First-principles data

ZrNb2CN2 in I4/mmm, -1.5% biaxial strain in the (110) plane by PBEsol → DOS within ~0.2 eV of EF 0.391 states/eV per atom, total energy per atom referenced to zero strain 12.18 meV atom⁻¹, average in-plane stress (tensile positive) -12.04 GPa
BaPb in Cmcm by MACE-MPA-0 (machine-learned potential) → mean atomic volume 42.6 Å³/atom
NbSSe, sheet by PBEsol (remark: doubtful) → WF 5.85 eV
VAlN in P4/nmm, #129 by r2SCAN (remark: doubtful: it includes the strain energy of another functional's geometry) → formation energy from the elements -0.69 eV per atom
ZrCl₄ in P2/c, #13, -1.2% biaxial strain in the (001) plane by PBE+D3(BJ) → lattice parameter a 6.249 Å, unit-cell parameter b 7.318 Å, lattice constant c 6.220 Å, ρ_calc 2.859 g/cm3, average nearest-neighbor distance 2.395 Å, shortest center-to-vertex distance in the Zr coordination polyhedron 2.325 Å [measured: ZrCl4 (P2/c): a = 6.361, b = 7.407, c = 6.256 Å (X-ray diffraction, on the paper's own axes); unstrained ZrCl4 (monoclinic, P2/c): density = 2.803 g/cm³ (288 K)]
HgZnTe₂ in R3m, #160 by Stillinger-Weber (force field) → mean atomic volume 30.9 Å³/atom
rock-salt AgBr in Fm3̄m, #225 by SCAN → calculated band gap Eg 1.15 eV [measured: band gap = 2.5 eV (powder, UV-vis diffuse reflectance)]
MgZn₂O₃ in P3m1, #156, -3% biaxial strain in the (0001) plane by PBEsol → mean atomic volume 11.5 Å³/atom
Mg₃HgO₄ in Cmmm, #65, -1.5% biaxial strain in the (100) plane by PBE → longest O–neighbour distance in the first coordination sphere 2.399 Å, relative change in the (100) interplanar spacing 1.266 %
GeSnO₄ in F4̄3m, #216 by rigid-ion Morse (force field) → mean atomic volume 24.7 Å³/atom
bayerite (H₃AlO₃), -1% biaxial strain in the (100) plane by MACE-MPA-0+D3(BJ) (machine-learned potential) → total energy per atom referenced to zero strain 1.128 meV atom⁻¹, average in-plane stress (tensile positive) -2.527 GPa
zinc-blende InP, +1.5% uniaxial strain along [110] by Vashishta (force field) → mean atomic volume 25.4 Å³/atom [measured: unstrained InP (F-43m): volume = 25.27 Å³/atom (diffraction)]